B20 RuSi was studied in r2SCAN meta-GGA, where its volume equals 13 Å³ per atom.

Lu$_{2}$SnSe (space group #166) was studied in r2SCAN meta-GGA, where its volume equals 26 Å³ per atom.

Ag$_{2}$GaBSe$_{4}$ (space group #40) was studied in PET-MAD-S 1.6 (machine-learned potential) (remark: doubtful: it relaxed to a cell whose proportions differ from the given one's by over 8%), where its volume equals 23 Å³ per atom.

MnCoSi$_{2}$ (space group #4) was studied in MACE-MPA-0 (machine-learned potential), where its volume equals 11 Å³ per atom.

YPd$_{2}$Zn$_{3}$ (space group #191) was studied in DFT (PBEsol), where its volume equals 17 Å³ per atom.

Bi$_{2}$O$_{3}$ (space group #159) (-2.4% (0001) biaxial strain) was studied in r2SCAN meta-GGA, where its volume equals 15 Å³ per atom. Measurements on unstrained Bi2O3 (P-421c) find a volume of 16.88 Å³/atom (diffraction).

Within optB88-vdW, CS$_{14}$ (space group #166) (at 2 gigapascals) is found to have a volume of 23 Å³ per atom. In the lab, CS14 (R-3m) at ambient pressure shows a volume of 25.30 Å³/atom (diffraction).

Cs$_{3}$AsO$_{2}$S$_{2}$ (space group #44) was studied in PET-MAD-S 1.6 (machine-learned potential), where its volume equals 32 Å³ per atom.

Within PET-OMat-S (machine-learned potential), FeTe (space group #194) is found to have a volume of 19 Å³ per atom. In experiments on it, the volume is 17.67 Å³/atom (diffraction).

Within SevenNet-0 (machine-learned potential), CdBe7S5Se3 (space group P3m1) is found to have a volume of 17 Å³ per atom.

Cd2Sn3ZnO6 (space group P4mm) was studied in rVV10, where its volume equals 17 Å³ per atom.

Pt (-3.6% [001] uniaxial strain) was studied in EAM (force field), where its volume equals 15 Å³ per atom. Experiment gives unstrained Pt (Fm-3m) a volume of 15.09 Å³/atom (diffraction).

Within r2SCAN meta-GGA, ZrNb2Pt (space group Ama2) (at 3 GPa) is found to have a volume of 18 Å³ per atom.

Within DFT (PBEsol), TiCoCuIr (space group F-43m) is found to have a volume of 13 Å³ per atom.

Within DFT (PBEsol), Ti$_{2}$PdAgGa$_{4}$ (space group #38) is found to have a volume of 16 Å³ per atom.

Within r2SCAN meta-GGA, Ca$_{3}$PdGa$_{3}$Sn$_{2}$ (space group #189) is found to have a volume of 23 Å³ per atom.

C22F14 (space group P21/c) (-3% biaxial strain in the (010) plane) was studied in HSE06+D3, where its volume equals 11 Å³ per atom. Experiment gives unstrained C22F14 (P21/c) a volume of 11.07 Å³/atom (173 K, diffraction).

AgVS$_{2}$ (space group #194) was studied in rMS-RPBEl, where its volume equals 17 Å³ per atom.

Cr3Si-type Mo$_{3}$Si (-1.5% (001) biaxial strain) was studied in DFT (PBEsol), where its volume equals 14 Å³ per atom. When unstrained Mo3Si (Pm-3n) is measured, the volume is 14.64 Å³/atom (diffraction).

Within PET-OMAD-S (machine-learned potential), In6AlAs5Sb2 (space group R3m) is found to have a volume of 29 Å³ per atom.

Within Stillinger-Weber (force field), Cd$_{2}$Hg$_{3}$Te$_{5}$ (space group #160) is found to have a volume of 34 Å³ per atom.

Within PET-MAD-S 1.6 (machine-learned potential), La$_{4}$CSeS (space group #74) is found to have a volume of 29 Å³ per atom.

FeCuGa$_{2}$ (space group #123) (-1.2% [001] uniaxial strain) was studied in DFT (PBEsol), where its volume equals 12 Å³ per atom.

Within MACE-MPA-0 (machine-learned potential), Fe4CoSn4 (space group I4/m) is found to have a volume of 18 Å³ per atom.